First-principles data

Formula; Space group; Case; Method; Computed lowest direct bandgap [eV]; measured
trigonal BaAlSiH; P3m1; -2.4% (0001) biaxial strain; PBE; 1.326; -
WCr2Si6; C222; -; WC; 0.420; -
alpha-GeSe; Pnma; -; HSE06; 1.476; smallest direct gap = 1.21 eV (orthorhombic layered, 300 K, photoreflectance)
wurtzite MgTe; -; +1% (0001) biaxial strain; r2SCAN; 3.056; unstrained MgTe (β, wurtzite, P63mc): band gap = 3.49 eV (direct)
wurtzite BeO; P6_3mc; uniaxially strained by +2% along [11-20]; GW (G0W0@PBE); 10.20; unstrained BeO (wurtzite, P63mc): band gap = 10.6 eV
cubic AlB3N4; P-43m; uniaxially strained by +4.5% along [111]; HSE06@PBE; 4.842; -
trigonal SiO2; P3_121; biaxially strained by +3.6% in the (0001) plane, cell otherwise fixed; LDA; 5.871; unstrained SiO2 (P42/mnm): optical gap = 8.75 eV (single crystal, 290 K, optical absorption threshold)
trigonal ordered ZrS1.5Se0.5; P3m1; -; HSE06; 1.838; -
monoclinic ordered MgGe0.5Si0.5N2; Pc; -; HSE06@PBE; 4.793; -
PtSe2; -; two-dimensional crystal, ε_biax = +1.2% in plane; GFN1-xTB (tight binding); 1.161; -
monoclinic NbVO5; Cm; at 16 GPa; PBE; 1.967; -
cubic SnS2; Fd-3m; uniaxially strained by +1.6% along [111]; PBE0@PBE; 2.793; unstrained SnS2 (P-3m1): smallest direct gap = 2.88 eV (optical measurement)
double perovskite Sr2AlSbO6; -; uniaxially strained by +2.25% along [110]; PW91; 1.727; -
anatase-type SnO2; -; -; HSE03; 3.715; SnO2 (P42/mnm): band gap = 3.6 eV (300 K, optical)
rhombohedral ordered Ga1.5Al0.5O3; R3; +2% (0001) biaxial strain; HSE06@PBE; 4.305; Ga1.5Al0.5O3 (alloy, monoclinic beta, C2/m): band gap = 5.15 eV (film, XPS energy loss onset)
beta-InI3; -; +1.5% (001) biaxial strain; HSE06@PBE; 3.057; -
hexagonal Sc2LuAlO6; P-6m2; -; LDA; 3.502; -
Sc2SeTe2; -; two-dimensional crystal; MS2; 1.475; -
AgBiCl4; -; two-dimensional crystal; GLLB-SC; 4.063; -
orthorhombic RbLuSeTe; Pmm2; with the lattice vectors of CsLuSeTe; TPSS; 1.801; -
orthorhombic TiSiO4; Cmmm; under uniaxial strain of +4.5% in the [001] direction, other dimensions fixed; HSE06; 2.659; -
InSc2AlO6; R3; +1.5% biaxial strain in the (0001) plane, other dimensions held; HSE06; 5.250; -
trigonal SbI3; -; +3% (0001) biaxial strain; HSE06@PBE; 2.519; unstrained SbI3 (R-3): band gap = 2.2 eV
tetragonal HfTeF2; P4/mmm; +1% (001) biaxial strain; B3LYP; 1.056; -
MgZn3O4; P3m1; -1.5% biaxial strain in the (10-10) plane; vdW-DF-C09; 1.164; MgZn3O4 (alloy, P63mc): band gap = 3.83 eV (film, optical absorption)
rhombohedral Cs4BiNbI12; R-3m; -; PBE; 0.386; -
rhombohedral ScInO3; R3c; -1% (10-10) biaxial strain; HSEsol; 4.392; -
cubic HfNiSi; F-43m; -3% (001) biaxial strain; PBE0; 2.020; -
orthorhombic AgBiI4; Imma; applied [100]–[001] shear of +3%; PBE0@PBE; 2.949; AgBiI4 (alloy, Fd-3m): smallest direct gap = 1.8 eV (film, UV-vis absorption)
rhombohedral Ga7P6As; R3m; -; PBE; 1.144; -
wurtzite MgSe; -; -; PBE; 2.568; MgSe (zinc blende, F-43m): band gap = 4.05 eV (300 K)
gahnite (ZnAl2O4); -; -; HSE06@PBE; 5.949; -